DFT results

Task: estimate the PBEsol result for In₂SeMoO₈ (space group Cmmm, #65).
Answer: volume 12.1 Å³ per atom

Task: estimate the r2SCAN result for ordered LuAl₀.₅Ga₀.₅N₂ (space group C2/m, #12) (remark: without LO-TO splitting).
Answer: highest zone-center phonon 649 cm⁻¹

Q: What does PBEsol give for SnRaO₃ (space group Pm3̄m, #221)?
A: The Poisson's ratio (Hill average) is 0.234, the longitudinal speed of sound in a polycrystal is 5.491 km/s, the transverse speed of sound in a polycrystal is 3.237 km/s and the elastic Debye temperature is 438.0 K.

Q: What does MACE-MPA-0 (machine-learned potential) give for Y₄Se₃O₄ (space group Amm2, #38)?
A: The volume is 18.3 Å³ per atom.

Task: estimate the PET-OMAD-S (machine-learned potential) result for B2 AgSc.
Answer: shear modulus (Hill average) 32.17 GPa, Young's modulus (Hill average) 85.75 GPa, elastic constant C11 107.4 GPa, elastic constant C12 74.56 GPa, elastic constant C44 50.31 GPa and Poisson's ratio (Hill average) 0.333

Q: What does PBEsol give for Si₄S₇O (space group P1, #1) (remark: doubtful: the result may have an error that comes from the set-up or the analysis)?
A: The mean distance from the Si site to its first shell of neighbours is 2.041 Å.

Task: estimate the r2SCAN result for Cd₄BeSSe₄ (space group Imm2, #44).
Answer: electron effective mass 0.14 electron masses

Task: estimate the r2SCAN result for RaPH (space group R3m, #160) (remark: doubtful: two programs disagree under PBEsol).
Answer: highest zone-centre vibration of the computed cell 2221 cm⁻¹

Task: estimate the HSE06 result for Rb2LiAlF6 (space group P-3m1) (-1% biaxial strain in the (11-20) plane).
Answer: volume 15.0 Å³ per atom

Q: What does r2SCAN give for SnPtSc (space group F4̄3m, #216)?
A: The volume is 21.6 Å³ per atom.
Experiment gives SnPtSc (P-62c) a volume of 19.13 Å³/atom (diffraction).

Task: estimate the SCAN+rVV10 result for magnesium orthosilicate (space group Cmc2₁, #36).
Answer: volume 8.6 Å³ per atom
When Mg2SiO4 (Pnma) is measured, the volume is 10.37 Å³/atom (295 K, diffraction).

Q: What does HSE06 give for HgAg₂GeS₂Te₂ (space group C2, #5) (ε_[010] = -1.5%, uniaxial)?
A: The calculated band gap is 0.75 eV.

Task: estimate the PBEsol result for Ca₂Sr₂Sb₂S (space group I4/mmm, #139).
Answer: formation energy -1.36 eV per atom

Q: What does SevenNet-0 (machine-learned potential) give for Sc6SiGeC2 (space group Fm-3m) (+1.6% biaxial strain in the (001) plane, other dimensions held)?
A: The energy relative to the unstrained cell is 5.581 meV/atom and the mean in-plane stress, positive in tension is 3.035 GPa.

Task: estimate the r2SCAN result for CuPt-ordered In₀.₅Al₀.₅P (space group R3m, #160) (-3% equibiaxial strain in (0001)).
Answer: volume 22.0 Å³ per atom

Task: estimate the r2SCAN result for CrB-type yttrium monosilicide (ε_[010] = -4.5%, uniaxial).
Answer: volume 21.0 Å³ per atom

Q: What does mBEEF give for PdAu₂In₂ (space group P3̄m1, #164)?
A: The density of states within about 0.2 eV of the Fermi level is 0.353 states/eV per atom.

Task: estimate the HSE06 result for Al₃RuMo₂ (space group P6₃/mmc, #194) (constrained to the Nb₂RuAl₃ lattice).
Answer: calculated band gap 0.00 eV

Q: What does r2SCAN give for Al₂BeTe₃Se (space group P1, #1) (ε_[100] = -1.5%, uniaxial)?
A: The lattice constant a is 5.677 Å, the lattice constant b is 5.810 Å, the lattice constant c is 7.050 Å, the density is 4.550 g/cm³, the mean distance to the nearest neighbour is 2.407 Å and the shortest distance from Te to its first shell of neighbours is 2.468 Å.

Q: What does Stillinger-Weber (force field) give for CdHg3Zn2Se6 (space group Cm)?
A: The volume is 26.1 Å³ per atom.

Task: estimate the MACE-MPA-0 (machine-learned potential) result for germanium diselenide (space group P3̄m1, #164).
Answer: volume 24.4 Å³ per atom

Task: estimate the LDA result for ScRbSe₂ (space group P3̄m1, #164) (constrained to the KScSe₂ lattice).
Answer: calculated smallest direct gap 1.561 eV

Q: What does M06 give for CdCa₃O₄ (space group Pmmm, #47)?
A: The calculated band gap is 4.29 eV.

Q: What does r2SCAN give for BiTa₂Na₃O₉ (space group P3̄m1, #164)?
A: The formation energy is -2.28 eV per atom.